Computed values

Crystal	Symmetry	Case	Method	Remark	Result	experimental value
Gd2O2Se	P-3m1	-	CHGNet 0.3.0 (machine-learned potential)	-	volume 18.5 Å³/atom	volume 17.81 Å³/atom (diffraction)
AgMo3	P2/m	-	EAM (force field)	-	volume 16.4 Å³/atom	-
SiO2	P3121	+2.4% biaxial strain in the (0001) plane	PBE+D3	-	energy relative to the unstrained cell 4.148 meV/atom; mean in-plane stress, positive in tension 2.105 GPa	-
IrLi2O3	C2/m	ε_[001] = +2%, uniaxial	SevenNet-0 (machine-learned potential)	-	energy relative to the unstrained cell 0.736 meV/atom; uniaxial stress, positive in tension 0.892 GPa	-
CoAlNi	P3m1	-	PBEsol	-	formation energy -0.14 eV/atom	-
Ag2Ni3PdSn2	Pm	-	r²SCAN	-	density of states within about 0.2 eV of the Fermi level 0.557 states/eV per atom	-
Zn3InAlO6	R3m	-0.5% biaxial strain in the (0001) plane	PBEsol	-	volume 11.4 Å³/atom	-
hcp Al	P63/mmc	-2.4% biaxial strain in (0001), no Poisson relaxation	SevenNet-l3i5 (machine-learned potential)	-	lowest optical phonon at the zone centre (negative if imaginary) 136.8 cm⁻¹	-
AlTa	P4/mmm	-	MACE-MPA-0 (machine-learned potential)	-	volume 16.7 Å³/atom	-
BInPSb	R3m	-	PBE+D3(BJ)	-	volume 22.0 Å³/atom	-
CoFe3S2Se2	Pm	ε_[100] = -2%, uniaxial	LDA	-	density of states within about 0.2 eV of the Fermi level 0.775 states/eV per atom	-
ordered Si0.5Sn0.5	P3m1	-	r²SCAN	-	density 4.479 g/cm³; mean distance to the nearest neighbour 2.602 Å; lattice constant a 4.250 Å; lattice constant c 66.12 Å; mean distance from the Sn site to its 4 nearest neighbours 2.605 Å	-
CoGe2Ni2PtSi2	Pm	-1% (010) biaxial strain	PBE	-	volume 13.6 Å³/atom	-
Hf3Al3C5	P63/mmc	-1% biaxial strain in the (0001) plane	PET-OMAD-S (machine-learned potential)	-	energy relative to the unstrained cell 3.540 meV/atom; mean in-plane stress, positive in tension -4.880 GPa	-
MoReS2Te2	Imm2	+1% biaxial strain in the (001) plane	PET-OMAD-S (machine-learned potential)	-	volume 21.6 Å³/atom	-
ordered Ge2.5Sn0.5N4	I-4	-	revTPSS	-	mean electron effective mass 0.14 m_e	-
ordered Cd0.25Zn0.75S0.875Se0.125	P3m1	-	PET-OMAD-S (machine-learned potential)	-	formation energy -0.74 eV/atom	-
C3Si2Ti	I-4m2	-	r²SCAN	-	computed band gap 1.12 eV	-
BiO6Sr2Ta	Pmm2	-	PBEsol	-	lattice constant a 3.964 Å; lattice constant b 7.806 Å; lattice constant c 5.378 Å; density 6.597 g/cm³; mean distance to the nearest neighbour 2.084 Å; shortest distance from O to its first shell of neighbours 1.850 Å	-
ordered W0.5Mo0.5S2	-	2D form, in-plane uniaxial ε = +0.75%, ⊥ shortest lattice translation	PBE	-	lattice constant a 3.184 Å; lattice constant b 5.569 Å; mean distance to the nearest neighbour 2.418 Å; height between the outermost atoms 3.127 Å; shortest distance from S to its first shell of neighbours 2.416 Å; longest distance from S to its first shell of neighbours 2.430 Å	-
ordered CoPdSi0.5Ge0.5	P-6m2	-	r²SCAN	not the ground state	density of states within about 0.2 eV of the Fermi level 0.367 states/eV per atom; spin polarisation near the Fermi level -28.40 %; largest spin moment on one atom 1.582 μB	-
ordered Sn0.5Si0.5O2	P-3m1	-	rigid-ion Morse (force field)	-	volume 22.3 Å³/atom	-
Ca3NSb	Pm-3m	-	MACE-MPA-0 (machine-learned potential)	-	volume 23.1 Å³/atom	volume 22.87 Å³/atom (diffraction)
ClOV	-	2D form	r²SCAN	-	electron affinity 5.53 eV	-